Computed values

mu-Nb6Co7 (space group R-3m), +3% isotropic strain within the (0001) plane; LDA; magnetic moment per atom: 0.10 μB per atom
FeAl (space group Pm-3m), at 7.5 GPa; PBEsol; magnetic moment per atom: 0.32 μB per atom
Pt3Fe (space group Pm-3m), using the Ni3Fe cell parameters; RPBE; magnetic moment per atom: 0.89 μB per atom; vs measured: unstrained Pt3Fe (disordered, Fm-3m): saturation moment per atom 1 μB (disordered by plastic deformation, 24.9 at.% Fe)
Mn6ZnSnC2 (space group P4/mmm); WC; magnetic moment per atom: 0.81 μB per atom; vs measured: MnSn0.166667Zn0.166667C0.333333 (alloy, Pm-3m): saturation moment per atom 0.192 μB (1.8 K, isothermal magnetization M(H))
MnSe (space group Pmc21); PBE; magnetic moment per atom: 0.00 μB per atom
Mn2AsPSe6, nanosheet; r2SCAN+rVV10; magnetic moment per atom: 0.80 μB per atom
KLaRu2O6 (space group P4/mmm); MS2; magnetic moment per atom: 0.33 μB per atom
C1b MnPtSb; PBEsol; magnetic moment per atom: 1.35 μB per atom; vs measured: saturation moment per atom 1.33 μB (C1_b half-Heusler)
CaInCrF6 (space group P321); r²SCAN; magnetic moment per atom: 0.33 μB per atom
CoFe2Ni (space group P4/mmm), using the CoPd2Ni cell parameters; BLYP; magnetic moment per atom: 1.98 μB per atom
AgCu2Ni (space group F-43m), using the AgCu2Al cell parameters; revPBE; magnetic moment per atom: 0.00 μB per atom
CdNiCl4 (space group C2/m), -1.2% uniaxial strain along [010]; rVV10; magnetic moment per atom: 0.33 μB per atom
VMoCl6 (space group P-31m); vdW-DF-cx; magnetic moment per atom: 0.45 μB per atom
SbVSe4 (space group P-6m2), ferromagnetic (10-10) planes stacked antiferromagnetically; LDA; magnetic moment per atom: 0.00 μB per atom
Co3Al9Si (space group P63/mmc); PBE; magnetic moment per atom: 0.00 μB per atom
CrVO4 (space group Imma); PBE; magnetic moment per atom: 0.50 μB per atom
Eu2GaAl2Ge4 (space group Cmce); PBE+U; magnetic moment per atom: 1.55 μB per atom
Ba3IrMn2O9 (space group R3m), -4.5% isotropic strain within the (0001) plane; RPBE; magnetic moment per atom: 0.05 μB per atom
CrOCl (chromium(III) oxide chloride), nanosheet; PBEsol; magnetic moment per atom: 1.00 μB per atom
MnPtNi2 (space group Pmmm); WC; magnetic moment per atom: 1.25 μB per atom
RuCo11 (space group Pmm2); PBE; magnetic moment per atom: 1.46 μB per atom
Fe2PtNi5 (space group Pmmm), -1.2% isotropic strain within the (100) plane; PBEsol; magnetic moment per atom: 1.17 μB per atom
Cs4V2Ga7 (space group R-3m); PBE; magnetic moment per atom: 0.49 μB per atom
MnCl2 (manganese dichloride), nanosheet; WC; magnetic moment per atom: 1.67 μB per atom